{"formula": "(001)-oriented tetragonal P2Zn surface", "case": "film 18.4 angstroms in thickness", "expt.": "bulk P2Zn (P41212): smallest direct gap = 2.46 eV (optical spectra)", "xc": "PW91", "calculated minimum direct energy gap [eV]": 1.736}
{"formula": "In2GaAl3As6", "sg": "C2/m", "case": "neutral Al vacancy (site 2 of 2), 36-atom cell, from the pure elements", "xc": "PBE+D4", "remark": "doubtful: it includes the strain energy of another functional's geometry", "formation energy [eV]": 1.54}